DFT results

[LAK] RhNiAl₂ (space group P4/mmm, No. 123): D(E) averaged from about 0.2 eV below to about 0.2 eV above EF = 0.524 states/eV per atom, Fermi-surface average of vF = 5.085 10⁵ m/s
[PBE] WVO₄ (space group I4̄m2, No. 119): D(E) averaged from about 0.2 eV below to about 0.2 eV above EF = 0.514 states/eV per atom, degree of spin polarisation around EF = 77.40 %, max. atomic spin moment ms = 2.020 Bohr magnetons
[HSE03] Ge₂PBr, freestanding sheet, isotropic in-plane strain of -1%: theoretical energy band gap = 1.40 eV
[r²SCAN+D3(BJ)] GaAlP₂ (space group R3m, No. 160), ε_biax = -3% in the (0001) plane: static dielectric constant κ = 11.4
[GFN1-xTB (tight binding)] 21R-carborundum, ε_biax = +0.8% in the (0001) plane: hole eff. mass (directional harmonic avg.) = 0.921 m_e; vs expt.: unstrained SiC (α, hexagonal, P63mc): hole mass = 1 m_e
[LDA] VSn₂S₆ (space group P3̄m1, No. 164), ε_[0001] = +3%, uniaxial: theoretical energy band gap = 0.00 eV
[r²SCAN] InSn₂NbO₆ (space group P4/mmm, No. 123) (remark: doubtful: it includes the strain energy of another functional's geometry): ΔHf = -1.73 eV atom⁻¹
[PBEsol] SnSi₃ (space group Pmn2₁, No. 31): theoretical energy band gap = 0.15 eV
[r²SCAN] ThAu2Al2 (space group P4/nmm), +1.5% biaxial strain in the (110) plane, other dimensions held: minimum optical phonon frequency ω_min at the Γ point (imaginary modes negative) = 53.22 cm^-1
[vdW-DF] hexagonal close-packed iridium: average volume per atom = 15.1 Å³ per atom; vs expt.: Ir (Fm-3m): volume = 14.15 Å³/atom (diffraction)
[PET-OMAD-S (machine-learned potential)] In4P3As (space group Amm2): average volume per atom = 26.1 Å³ per atom
[revPBE] VFe (space group Pm-3m), -1% biaxial strain in the (001) plane: D(E) averaged from about 0.2 eV below to about 0.2 eV above EF = 1.195 states/eV per atom, Fermi-surface average of vF = 2.990 10⁵ m/s, degree of spin polarisation around EF = 58.41 %, max. atomic spin moment ms = 1.310 Bohr magnetons, strain energy = 2.037 meV per atom, average in-plane stress (tensile positive) = -2.281 GPa; vs expt.: unstrained VFe (Pm-3m): ordered moment = 0.9 μB (for Fe, ordered alloy, sublattice average, slight atomic disorder, neutron diffraction)
[r²SCAN] HfCo₃P₂ (space group P6/mmm, No. 191): D(E) averaged from about 0.2 eV below to about 0.2 eV above EF = 0.629 states/eV per atom, degree of spin polarisation around EF = 48.50 %, max. atomic spin moment ms = 0.489 Bohr magnetons
[vdW-DF2] PtSiCSn (space group P3m1, No. 156): average volume per atom = 18.6 Å³ per atom
[PBE] Mo₃IrCuAl₃ (space group P3m1, No. 156): D(E) averaged from about 0.2 eV below to about 0.2 eV above EF = 0.540 states/eV per atom
[MACE-MPA-0 (machine-learned potential)] Sc3Al2N5 (space group I4/mmm): stiffness matrix element C44 = 156.7 GPa
[PBE] Ba₂RuTaO₆ (space group P4/mmm, No. 123), +3% (001) biaxial strain, out-of-plane dimension fixed: D(E) averaged from about 0.2 eV below to about 0.2 eV above EF = 0.293 states/eV per atom, degree of spin polarisation around EF = -45.61 %, max. atomic spin moment ms = 0.978 Bohr magnetons, strain energy = 27.02 meV per atom, average in-plane stress (tensile positive) = 10.17 GPa
[optB86b-vdW] NaVSe2 (space group R-3m) (remark: doubtful: it includes the strain energy of another functional's geometry): ΔHf = -0.87 eV atom⁻¹
[LDA] TlMnF3 (space group Pm-3m), on the lattice of KMnF3: max. atomic spin moment ms = 4.883 Bohr magnetons; vs expt.: unstrained TlMnF3 (Pm-3m): ordered moment = 4.9 μB (for Mn, neutron powder diffraction)
[PET-OMat-S (machine-learned potential)] Na2Pd3Ni3Ge4 (space group P6/mmm), -0.5% uniaxial strain along [0001]: average volume per atom = 16.6 Å³ per atom
[PBEsol] GaAl₅P₃As₃ (space group P3m1, No. 156), ε_biax = +2% in the (0001) plane (remark: without LO-TO splitting): top zone-centre optical mode = 447 cm^-1
[PBEsol] Ga₂HfZrP₄F₂ (space group Imm2, No. 44), external pressure of 4 GPa: average volume per atom = 18.0 Å³ per atom
[PBEsol] RuCo₃Ni (space group R3m, No. 160): magnetization M = 0.98 μB per atom
[AM05] MgZn₃F₈ (space group Immm, No. 71) (remark: doubtful: it includes the strain energy of another functional's geometry): ΔHf = -2.51 eV atom⁻¹
[Tersoff (force field)] GeSi₂ (space group C2/m, No. 12), ε_biax = -1.5% in the (001) plane: average volume per atom = 20.5 Å³ per atom
[PBE+D3(BJ)] SbNbS₄ (space group P6̄m2, No. 187), ε_biax = +1% in the (0001) plane: D(E) averaged from about 0.2 eV below to about 0.2 eV above EF = 0.675 states/eV per atom
[PET-OMat-S (machine-learned potential)] InGa₅P₆ (space group P3m1, No. 156): ΔHf = -0.36 eV atom⁻¹
[GW (G0W0@PBEsol)] CsRbO (space group F4̄3m, No. 216): theoretical energy band gap = 2.72 eV
[PET-OMat-S+D3(BJ) (machine-learned potential)] orthorhombic lanthanum dititanate (space group Cmc2₁, No. 36): average volume per atom = 12.7 Å³ per atom; vs expt.: La2Ti2O7 (P21): volume = 12.65 Å³/atom (diffraction)
[vdW-DF] Y₂FeCo₃B₄ (space group C222, No. 21), ε_[001] = +1.2%, uniaxial: average volume per atom = 12.5 Å³ per atom
[PBE+D3(BJ)] CoCuSb₆ (space group Pmn2₁, No. 31), +4.5% strain along the [010] axis, no transverse cell relaxation: D(E) averaged from about 0.4 eV below to about 0.4 eV above EF = 0.527 states/eV per atom, strain energy = 12.48 meV per atom, uniaxial stress σ (positive in tension) = 3.730 GPa
[PBEsol] SnSi2O6 (space group C2/c), -1% biaxial strain in the (100) plane: cell parameter a = 9.777 Å, cell length b = 8.852 Å, lattice parameter c = 5.324 Å, density ρ = 4.136 g/cm³, mean nearest-neighbour (NN) spacing = 1.666 Å, shortest O–neighbor distance in the first coordination shell = 1.607 Å